First-principles data

compound & space group & case & method & remark & result & lab value \\
\hline
ordered W0.25Mo0.75P1.5As0.5 & No. 8 & Si replacing P (site 2 of 6), 1-in-18 replacement & r²SCAN+SOC & - & D(E) averaged from about 0.4 eV below to about 0.4 eV above E_F 0.206 states/eV per atom & - \\
Rh3IrMg4 & No. 166 & neutral Ir-site vacancy, 32-atom host supercell, chemical potentials taken from the elemental phases & r²SCAN+SOC & doubtful: it includes the strain energy of another functional's geometry & formation energy 0.8 eV & - \\
Co2Fe2Mo & No. 2 & - & r2SCAN meta-GGA & - & D(E) averaged from about 0.4 eV below to about 0.4 eV above E_F 0.717 states/eV per atom; spin polarisation in the vicinity of the Fermi level -19.95 %; G_Hill 88.63 GPa; Young's modulus E in the Hill approximation 231.5 GPa; maximum local spin moment 2.825 μ_B; Voigt-Reuss-Hill Poisson ratio ν_VRH 0.306 & - \\
Mn4MoTi & No. 216 & Cu replacing Mn, 1-in-16 replacement & r²SCAN+rVV10 & - & D(E) averaged from about 0.4 eV below to about 0.4 eV above E_F 1.220 states/eV per atom & - \\
BiFeO4 & No. 65 & neutral interstitial O, supercell of 24 atoms & OFR2 & - & D(E) averaged from about 0.4 eV below to about 0.4 eV above E_F 0.295 states/eV per atom; spin polarisation in the vicinity of the Fermi level -25.62 %; maximum local spin moment 3.778 μ_B & - \\
ScY2Te2 & No. 127 & - & r2SCAN meta-GGA & - & heat of formation -1.1 eV/atom & - \\
W3MoS3Te5 & P1 & neutral S vacancy (site 1 of 3), 24-atom cell, from the pure elements & DFT-LDA & doubtful: it includes the strain energy of another functional's geometry & formation energy 3.9 eV & - \\
ErH3O3 & No. 176 & (0001) face, 3.5-Å-thick slab & GGA-PBEsol & not the ground state & maximum local spin moment 2.864 μ_B & - \\
GaAuSe2 & No. 33 & - & r2SCAN meta-GGA & - & heat of formation -0.4 eV/atom & - \\
NbBa2N3 & No. 15 & - & HSE06 hybrid DFT & - & a-axis lattice constant 6.166 Å; unit-cell edge length b 11.79 Å; unit-cell edge length c 13.24 Å; ρ_calc 5.653 g/cc; mean nearest-neighbor separation 2.199 Å; conventional-cell β 91.36 deg & a = 6.132 Å (diffraction, on the paper's own axes) \\
Sn2TlBr5 & No. 69 & - & GGA-PBEsol & - & a-axis lattice constant 11.54 Å; unit-cell edge length b 11.54 Å; unit-cell edge length c 14.23 Å & - \\
Al4Rh3 & No. 166 & (0001) face, 20.2-Å-thick slab & WC & doubtful: it includes the strain energy of another functional's geometry & E_surf 1.6 J/m^2 & - \\
SnGe4S2Se3 & R3m & (11-20) surface, 3.9 Å film & MACE-MPA-0 (machine-learned potential) & - & E_surf 0.1 J/m^2 & - \\
AuW3 & No. 225 & - & GGA-PBEsol & - & cell volume per atom 16 Å3/atom & - \\
CrTiC & No. 160 & neutral C-site vacancy, supercell of 36 atoms & r2SCAN meta-GGA & - & average displacement of first-nearest-neighbor atoms away from the defect site -0.094 Å; maximum host-atom displacement 0.209 Å & - \\
stannite-type ZnCu2GeTe4 & - & Sn replacing Zn, 1-in-4 replacement & r2SCAN meta-GGA & doubtful & substitution energy E_sub 1.5 eV & - \\
YbH2O2Cl & No. 11 & Se replacing Cl, 1-in-4 replacement & r2SCAN meta-GGA & doubtful & D(E) averaged from about 0.4 eV below to about 0.4 eV above E_F 2.296 states/eV per atom & - \\
AgAuAl2 & P-1 & - & HSE06 hybrid DFT & - & cell volume per atom 17 Å3/atom & - \\
CoSeBr & No. 2 & P replacing Se, 1-in-12 replacement & r²SCAN+rVV10 & - & total spin magnetic moment of the cell 1 μ_B; maximum local spin moment 0.458 μ_B & - \\
CuYSi & No. 194 & La replacing Y, 1-in-8 replacement & HSE06 hybrid DFT & - & D(E) averaged from about 0.4 eV below to about 0.4 eV above E_F 0.263 states/eV per atom & - \\
SnPdAu2 & No. 119 & Cd replacing Pd, 1-in-8 replacement & PET-OMAD-S (machine-learned potential) & - & substitution energy E_sub 0.4 eV & - \\
Au2CuTe4 & No. 12 & - & optB88-vdW & - & D(E) averaged from about 0.4 eV below to about 0.4 eV above E_F 0.499 states/eV per atom & - \\
PdZrSi & No. 62 & Sc replacing Zr, 1-in-8 replacement & r2SCAN meta-GGA & - & a-axis lattice constant 6.632 Å; unit-cell edge length b 3.900 Å; unit-cell edge length c 7.614 Å; ⟨d⟩ from the doped site to its 15 NNs 3.064 Å; atomic volume change ΔΩ/Ω_0 -0.012 % & - \\
B1 calcium selenide & - & - & GGA-PBEsol & - & B_0 52 GPa & bulk modulus 49 GPa (rock-salt) \\